Computed values

| Crystal | Space group | Case | Method | Theoretical band-gap energy [eV] | experimental value |
|---|---|---|---|---|---|
| rhombohedral PbMgSeTe | R3m | - | r2SCAN meta-GGA | 0.79 | - |
| YScTe2 | R-3m | - | SCAN | 0.00 | - |
| rhombohedral Li₇NbO₆ | R3 | - | GGA-PBEsol | 3.81 | - |
| Pb3Sb | Pmmm | - | DFT-LDA | 0.00 | - |
| rhombohedral Rb₂CdSe₂O₆ | R3̄m | - | PBE0@PBE | 6.11 | band gap 4.75 eV (powder, UV-vis diffuse reflectance) |
| monoclinic HfPtS₄ | P2/m | - | r2SCAN+rVV10 | 0.85 | - |
| orthorhombic HfNb₂TiO₈ | Cmm2 | (010)-plane biaxial strain: +4.5%, cell clamped out of plane | GGA-PBEsol | 0.00 | - |
| tetragonal V₅B₂Si | I4/mcm | [110] axis strained uniaxially by +2% | r2SCAN meta-GGA | 0.00 | - |
| ScGa2AlN4 | Cm | - | DFT-LDA | 2.43 | - |
| tetragonal LiFeAs (lithium iron arsenide) | P4/nmm | keeping the MnFeAs lattice | GGA-PBEsol | 0.00 | - |
| GeBiGaTe₄ | - | isolated sheet | rev-vdW-DF2 | 0.00 | - |
| InGaP2 | Pmn21 | - | DFT-LDA | 0.85 | Ga0.5In0.5P (alloy, F-43m): band gap 1.85 eV (direct) |
| IrCo2 | Immm | +1.5% biaxial strain in the (010) plane | GGA-PBE | 0.00 | - |
| BeO | F-43m | - | HSE06 hybrid DFT | 8.65 | BeO (P63mc): band gap 10.5 eV (300 K, average over anisotropy) |
| orthorhombic HFeS₂ | Cmcm | - | WC | 0.00 | - |
| rhombohedral Ni₃TeO₆ (trinickel tellurate) | R3 | - | HSEsol | 2.31 | optical gap 2.6 eV (roughly, the onset of strong interband transitions, at 4.2 and 300 K, from optical transmittance, on a single crystal) |
| monoclinic HfZrTi₂Si₂Ge₂ | Pm | (100) in-plane biaxial strain of -2% | GGA-PBE | 0.00 | - |
| InGaS2 | P-6m2 | on the lattice of InGaSe2 | HSE06@PBE | 1.23 | - |
| rhombohedral InSc₂AlSe₆ | R3 | - | LAK | 1.36 | - |
| rhombohedral Ni₃Au₃Sn₂ | R3̄m | - | AM05 | 0.00 | - |
| chalcopyrite silver gallium disulfide | I4̄2d | - | PBE0@PBE | 2.66 | band gap 2.7 eV (300 K, thermal gap) |
| rhombohedral HfNbCN | R3m | keeping the HfWCN lattice | r2SCAN+rVV10 | 0.00 | - |
| BiNbO4 | Cmmm | - | optB88-vdW | 1.41 | BiNbO4 (Pnna): band gap 3.08 eV (powder, diffuse reflectance) |
| PbZnO2 | P3m1 | at 0.5 GPa | HSE06@PBE | 1.79 | - |
| trigonal HfZrTi₂Se₈ | P3m1 | (0001)-plane biaxial strain: +2%, cell clamped out of plane | r2SCAN+D3(BJ) | 0.15 | - |
| Hf2ZrSiO8 | Cm | on the lattice of Hf2ZrTiO8 | GLLB-SC | 5.87 | - |
| trigonal ZrSSe | P3m1 | keeping the SnSSe lattice | PBE0@PBE | 2.18 | ZrSSe (P-3m1): band gap 1.46 eV (single crystal, n-type, approximate) |
| tetragonal SnSi₂ | I4̄m2 | (001) in-plane biaxial strain of -1.5% | DFT-LDA | 0.21 | - |
| hexagonal SiO₂ (silicon(IV) oxide) | P6₄22 | (0001)-plane biaxial strain: +4.5%, cell clamped out of plane | GGA-PBE | 4.93 | unstrained SiO2 (phase not stated): band gap 8.8 eV |
| AgMg | R-3m | - | GGA-PBEsol | 0.00 | AgMg (Pm-3m): band gap 0 eV (metallic, no gap) |
| tetragonal PtS (platinous sulfide) | P4₂/mmc | +1.8% shear, axes [110] and [001] | HSE06@PBE | 1.57 | unstrained PtS (P42/mmc): optical gap 0.8 eV (298 K) |
| monoclinic BiSbSe₃ | Cc | (100) in-plane biaxial strain of -1% | WC | 0.16 | - |